Ba2ScTaO6 (P4/mmm)
functional: r²SCAN
remark: without LO-TO splitting
top zone-centre optical mode: 789 cm⁻¹

Ga<sub>2</sub>BaTe<sub>4</sub> (P4/nbm)
functional: r²SCAN50
calculated minimum vertical band gap: 3.285 eV

GaCuPdCa (R3m)
functional: PBEsol
ΔE<sub>f</sub>: -0.48 eV per atom

half-Heusler NiZrGe (F-43m), +1.5% biaxial strain parallel to (001)
functional: PBEsol
E(ε) − E(0): 6.464 meV/atom
avg. in-plane stress (+ = tension): 4.205 GPa

MgO (Fm-3m), under uniaxial strain of +0.5% in the [111] direction
functional: WC
volume: 9.4 Å³ per atom
measured: unstrained MgO (Fm-3m): volume 9.34 Å³/atom (diffraction)

PdCs<sub>2</sub>Se<sub>2</sub> (Immm)
functional: PBEsol
compression modulus: 29 GPa

V4As2CN (P-3m1)
functional: N12
DOS near E<sub>F</sub> (about ±0.2 eV): 0.694 states/eV per atom

MgPbSn4SeS5 (Pm)
functional: HSE06
remark: doubtful: it includes the strain energy of another functional's geometry
enthalpy of mixing ΔH<sub>mix</sub> from the P2/m end members MgPbSn<sub>4</sub>Se<sub>6</sub> and MgPbSn<sub>4</sub>S<sub>6</sub>: 2.387 meV/atom